| Formula | Symmetry | Case | experimental value | Theory | Remark | Result |
|---|---|---|---|---|---|---|
| C2 Hf1 Si1 | P6_3mc, no. 186 | P3m1 ordering, 50% unlike pairs | - | MACE-MPA-0 (machine-learned potential) | - | volume 13 Å3/atom |
| Ca1 O2 Os1 S1 | P4/mmm, no. 123 | - | - | PBE | - | mass density 6.223 g cm⁻³; average nearest-neighbor distance ⟨dNN⟩ 2.229 Å; length of lattice vector a 3.847 Å; c lattice constant 5.309 Å; mean bond length between the Os site and its 4 nearest neighbours 1.923 Å |
| β-Si3N4 | P6_3/m, no. 176 | - | formation enthalpy = -828 kJ/mol, or -1.226 eV/atom (powder, 298.15 K, fluorine combustion calorimetry) | r²SCAN | doubtful: it includes the strain energy of another functional's geometry | enthalpy of formation -1.3 eV per atom |
| C2 Si1 Ti1 | P3m1, no. 156 | - | - | PBE | - | c13 104.6 GPa; c33 327.2 GPa; c44 45.29 GPa; Poisson's ratio (Hill) 0.312; aggregate compressional wave velocity VP 8.990 km/s; transverse wave speed cT in a polycrystalline solid 4.695 km/s |
| Ni1 Si1 | Pmmn, no. 59 | - | Ni1 Si1 (Pnma): volume = 12.15 Å³/atom (diffraction) | r²SCAN | - | volume 11 Å3/atom |
| Mn1 Te1 | Fm-3m, no. 225 | - | Mn1 Te1 (NiAs type, P63/mmc): ordered moment = 5 μB (for Mn) | PBEsol | not the ground state | DOS spin polarization near EF -35.64 %; highest spin moment of any atom 3.874 μB |
| As2 Ga7 P4 Sb1 | R3m, no. 160 | uniaxial [0001] strain of +1.5% | - | PET-OMAD-S+D3(BJ) (machine-learned potential) | - | volume 21 Å3/atom |
| Ge1 Hf2 S8 Zr1 | Pmm2, no. 25 | at 4.5 GPa | - | PBEsol | - | volume 19 Å3/atom |
| Mg3 S2 Se1 | P-3m1, no. 164 | biaxially strained by -1% in the (11-20) plane | - | GW (G0W0@PBE) | - | computed band gap 3.2 eV |
| alpha-SnO | P4/nmm, no. 129 | input structure: Cmce, No. 64 | - | r²SCAN+D3(BJ)-ATM | - | Hill-averaged shear modulus GH 28.39 GPa; polycrystalline Young's modulus (Hill) 69.65 GPa; c11 107.4 GPa; c12 94.47 GPa; c13 12.98 GPa; c33 34.89 GPa |
| zinc-blende HfC | F-43m | at 12 GPa | - | LDA | - | computed band gap 0.2 eV |
| cubic LaAlO3 | - | uniaxial [110] strain of +1.5% | unstrained LaAlO3 (Pm-3m): volume = 11.08 Å³/atom (diffraction) | PBE | - | volume 11 Å3/atom |
| SnS | - | sheet, on the lattice of SnSe | - | LDA | - | electron effective mass m* 0.19 m0 |
| Hf1 O4 W1 | Cmmm, no. 65 | at 8 GPa | - | PBEsol | - | length of lattice vector a 6.710 Å; lattice parameter b 6.873 Å; c lattice constant 2.994 Å; mass density 10.26 g cm⁻³; average nearest-neighbor distance ⟨dNN⟩ 2.005 Å |
| Cd1 Mg1 O6 Sn2 | Pmn2_1, no. 31 | - | - | PBE | - | electron effective mass m* 0.20 m0 |
| Fe1 Sb1 | Cmcm, no. 63 | biaxially strained by -1.6% in the (001) plane | unstrained Fe1 Sb1 (hexagonal, P63/mmc): density = 8.05 g/cm³ (X-ray diffraction) | PBEsol | - | length of lattice vector a 3.902 Å; lattice parameter b 6.703 Å; c lattice constant 5.041 Å; mass density 8.948 g cm⁻³; average nearest-neighbor distance ⟨dNN⟩ 2.546 Å; shortest center-to-vertex distance in the Fe coordination polyhedron 2.520 Å |